Computed values

With PBE, we obtain for the (010) facet of monoclinic In₂AlPAs₂ in #8 (t_film = 8.4 Å) a surface energy of 0.56 J/m².
Calculations on a (10-10) film of WN (about 8 Å thick, with Ta for the outermost W) with PBEsol yield an electronic DOS in a window of about ±0.2 eV centered on the Fermi energy of 0.671 states/eV per atom.
With PBEsol, we obtain for L12 FeCu3 in Pm-3m (remark: not the ground state; doubtful) an electronic DOS in a window of about ±0.4 eV centered on the Fermi energy of 1.177 states/eV per atom, a spin polarization near E_F of -78.84 % and a mixing energy relative to Cu and Fe in the Fm-3m structure of 219.1 meV per atom.
With HSE06@PBE, we obtain for monoclinic In₄TeSe₂S in #8 a calculated lowest direct bandgap of 1.006 eV.
With PBE, we obtain for cubic FeSb₃ in #204 an electronic DOS in a window of about ±0.4 eV centered on the Fermi energy of 0.731 states/eV per atom, a spin polarization near E_F of -67.74 % and a largest local magnetic moment (spin contribution) of 0.972 μ_B.
With PBEsol, we obtain for a (11-20) film of Rh (about 8 Å thick, with Co for the outermost Rh) an electronic DOS in a window of about ±0.2 eV centered on the Fermi energy of 1.895 states/eV per atom, a spin polarization near E_F of -22.43 % and a largest local magnetic moment (spin contribution) of 2.116 μ_B.
With PBEsol, we obtain for Sc_Ti in AlB2-type TiB₂ in #191 (site fraction 1/8) an electronic DOS in a window of about ±0.4 eV centered on the Fermi energy of 0.128 states/eV per atom.
Calculations on Cl_O (next to 2 Ge and 1 Si) in orthorhombic GeSiO₄ in #65 (site fraction 1/16) with PBE yield an energy of substitution of 6.78 eV.
With PBE, we obtain for neutral Vac_Cs in tetragonal CsBr in #139 (-1.5% biaxial (001) strain, 32-atom supercell, Br-rich conditions) an E_f of 0.95 eV.
With PBE, we obtain for the (110) facet of chalcopyrite CuInSe₂ (t_film = 4.1 Å) an IP of 5.30 eV. When CuInSe2 (I-42d) is measured, the ionisation energy is 5.65 eV (single crystal, (011) face, photoelectron spectroscopy).
Calculations on the (001) facet of low cristobalite (SiO₂) (t_film = 8.9 Å) with rigid-ion Morse (force field) yield a surface energy of 2.27 J/m². In experiments on SiO2 (phase not stated), the mean surface energy is 0.287 J/m².
Calculations on neutral Vac_Ge in monoclinic GeSi₂O₆ in #5 (36-atom supercell) with PBEsol (remark: doubtful) yield a largest local magnetic moment (spin contribution) of 0.538 μ_B.
With r2SCAN, we obtain for Au4PbSiP4 in Amm2 an electronic DOS in a window of about ±0.4 eV centered on the Fermi energy of 0.297 states/eV per atom.
With PBE+D3(BJ), we obtain for neutral Vac_Se (site 1 of 5) in monoclinic Ga₈Se₅S₃ in #8 (32-atom supercell) a mean radial displacement of the defect's first coordination shell (positive outward) of -0.106 Å and a largest atomic shift in the host crystal of 0.451 Å.
Calculations on a (110) thin film of BaMg₂N₂ (thickness ≈ 11 Å, indices referred to the ordered cell, Sr substituted for the outermost Ba) with PBE (remark: doubtful) yield an E_vac − E_F of 2.95 eV.
Calculations on a two-dimensional crystal of monoclinic HfPtS₄ in #10 (1 monolayer) with PBEsol yield an electron affinity χ of 5.25 eV.